Computed values

PtVO4 (#109) was studied in hybrid DFT (HSE06), where its calculated direct gap E_g^dir equals 2.36 eV and its calculated band gap in the presence of spin-orbit coupling equals 2.06 eV.
melilite-type Ba2CdGe2O7 was studied in hybrid DFT (HSE06), where its calculated direct gap E_g^dir equals 4.78 eV, its calculated band gap in the presence of spin-orbit coupling equals 4.62 eV, its ρ_calc equals 5.13 g/cm^3 and its energy above the convex hull of competing phases equals -19 meV per atom.
Within hybrid DFT (HSE06), SrGeO3 (P-1) is found to have a calculated direct gap E_g^dir of 5.45 eV. Experimentally, SrGeO3 (cubic perovskite, Pm-3m) has a smallest direct gap of 3.5 eV.
Within hybrid DFT (HSE06), ThPtSn (F-43m) is found to have a calculated direct gap E_g^dir of 1.24 eV.
Within hybrid DFT (HSE06), KNbO2(SeO4)·H2O (#14) is found to have a calculated direct gap E_g^dir of 5.09 eV, a ρ_calc of 3.28 g/cm^3 and an energy above the convex hull of competing phases of 57 meV per atom.
Within hybrid DFT (HSE06), ZnBe3Se4 (P-43m) is found to have a calculated direct gap E_g^dir of 3.54 eV.
Within DFT (r2SCAN), stannite silver zinc tin sulfide is found to have a calculated direct gap E_g^dir of 0.63 eV.
Within hybrid DFT (HSE06), Na4Ca2MgGe2N6 (#12) is found to have a calculated direct gap E_g^dir of 3.07 eV.